crystal  symmetry  system  functional  volume per atom [A^3/atom]  measured
tetragonal BTO  #99  biaxial ε∥ = -2.4%, (001) plane  DFT (PBE)  13.7  unstrained BaTiO3 (P4mm): volume = 12.85 Å³/atom (diffraction)
In3AlN2As2  #5  -  DFT (LDA)  19.0  -
MnCo2Ni  #51  +2% uniaxial strain parallel to [010]  PET-OMat-S (machine-learned potential)  11.1  -
AlGaPAs  #8  -  DFT (PBEsol)  21.5  -
InGaPAs  #6  biaxial ε∥ = -3%, (100) plane  DFT (r2SCAN)  23.1  -
rock-salt zirconium monosulfide  -  -  MACE-MPA-0 (machine-learned potential)  17.9  ZrS (P4/nmm): volume = 19.88 Å³/atom (diffraction)
Pb3S2Se  P-3m1  -  DFT (LDA)  25.9  -
Cd2SeTe  #160  -  DFT (LDA)  30.2  -
In3GaSbP3  R3m  -1% biaxial strain in the (0001) plane  DFT (LDA)  25.1  -
Eu4PdZn12  #229  -  PBE+U  21.0  -
FePtPdNi  #47  -  PET-OMat-S (machine-learned potential)  13.6  -
In2GaPSb2  #119  +2% uniaxial strain parallel to [001]  PET-OMAD-S (machine-learned potential)  29.5  -
BaPbSn2O6  #123  biaxial ε∥ = +1.6%, (001) plane  SevenNet-0 (machine-learned potential)  14.7  -
ScAlO3  R3c  -1.2% uniaxial strain along [0001]  rigid-ion Morse (force field)  10.0  unstrained ScAlO3 (Pnma): volume = 9.30 Å³/atom (283 K, diffraction)
Mg2Zn3O5  #160  biaxial ε∥ = -0.8%, (0001) plane  rigid-ion Morse (force field)  11.7  -
VOCl  Pmmn  +2.25% biaxial strain in the (001) plane  r²SCAN+D3(BJ)  16.7  unstrained VOCl (Pmmn): volume = 16.44 Å³/atom (diffraction)